Simulation summary

According to PBEsol, MgCuP in P63/mmc has a mean atomic volume of 15.3 A^3/atom.
According to PBE, cubic Mg$_4$Se$_3$S in Pm-3m, no. 221 has a mean atomic volume of 20.2 A^3/atom.
At the PBE level, zinc-blende CdTe in F-43m shows a mean atomic volume of 35.9 A^3/atom. Measurements on it find a volume of 34.01 Å³/atom (diffraction).
According to PBEsol+D3(BJ), antiperovskite Na$_3$OI has a mean atomic volume of 19.2 A^3/atom.
According to MS2, B1 titanium carbide (under 6 GPa) has a mean atomic volume of 9.9 A^3/atom. In the lab, TiC (Fm-3m) at ambient pressure shows a volume of 10.13 Å³/atom (diffraction).
According to LDA, Ti in Fm-3m has a mean atomic volume of 16.0 A^3/atom. Experimentally, Ti (P63/mmc) has a volume of 17.64 Å³/atom (diffraction).
At the PBE+SOC level, cubic TaW$_2$Mo in F-43m, no. 216 shows a mean atomic volume of 16.4 A^3/atom.
At the PBEsol level, NaYSe2 in R-3m (-2.4% biaxial strain in the (0001) plane) shows a mean atomic volume of 24.2 A^3/atom.
According to PBEsol, orthorhombic ruthenium diboride (RuB$_2$) in Fddd, no. 70 has a mean atomic volume of 8.8 A^3/atom. Experiment gives RuB2 (Pmmn) a volume of 8.97 Å³/atom (diffraction).
At the PBE level, cubic zinc oxide (ZnO) in F-43m, no. 216 shows a mean atomic volume of 12.3 A^3/atom. Measurements on ZnO (P63mc) find a volume of 11.80 Å³/atom (diffraction).
According to LDA, Heusler HfPd2Al in Fm-3m has a mean atomic volume of 15.6 A^3/atom.
According to SCAN, alpha-tantalum has a mean atomic volume of 17.6 A^3/atom. As measured, it has a volume of 18.01 Å³/atom (diffraction).
According to PET-OMAD-S (machine-learned potential), rock-salt magnesium selenide in Fm-3m, no. 225 has a mean atomic volume of 20.2 A^3/atom.
At the SCAN level, LiGa3 in Pm-3m shows a mean atomic volume of 15.9 A^3/atom.
According to PBEsol, trigonal magnesium antimonide (Mg$_3$Sb$_2$) in P-3m1, no. 164 ((0001) biaxial strain, ε = +3%) has a mean atomic volume of 26.8 A^3/atom. Measurements on unstrained Mg3Sb2 (P-3m1) find a volume of 26.18 Å³/atom (diffraction).
At the LDA level, defect chalcopyrite HgAl$_2$S$_4$ shows a mean atomic volume of 21.4 A^3/atom. Experiment gives HgAl2S4 (I-4) a volume of 22.07 Å³/atom (diffraction).